DFT results

Cs2RbNi3H9 in R-3m | LDA (remark: doubtful: it includes the strain energy of another functional's geometry) | energy of formation -0.29 eV per atom
Sn2GeSiO8 in C2/m | SevenNet-0+D3(BJ) (machine-learned potential) | energy of formation -1.95 eV per atom
Hf2Zr2CN3 in P4mm, #99 | BLYP | energy of formation -1.55 eV per atom
ordered Cd0.2Zn0.8Te in Imm2, #44 | r²SCAN | energy of formation -0.56 eV per atom
Rb2CaF4 in I4/mmm, #139 | HSE06 | energy of formation -3.34 eV per atom
ScTiB4 in Immm, #71 | r²SCAN | energy of formation -1.00 eV per atom
SrIrNiZn in R3m, #160 | LDA (remark: doubtful: it includes the strain energy of another functional's geometry) | energy of formation -0.19 eV per atom
Na2SnAs2 in P-3m1 | TPSS | energy of formation -0.18 eV per atom
PdAu2In in P4/mmm, #123 | GGA-PBEsol | energy of formation -0.29 eV per atom
Pb3HgS3Te in Pmm2, #25 | optB86b-vdW (remark: doubtful: it includes the strain energy of another functional's geometry) | energy of formation -0.43 eV per atom
MgAgAl in Cmcm, #63 | HSE06 (remark: doubtful: it includes the strain energy of another functional's geometry) | energy of formation -0.11 eV per atom
nickel titanium in P4/nmm, #129 | PET-OMat-S (machine-learned potential) | energy of formation -0.33 eV per atom [lab value: TiNi (Pm-3m): formation enthalpy = -62.19 kJ/mol (solution calorimetry in liquid Al)]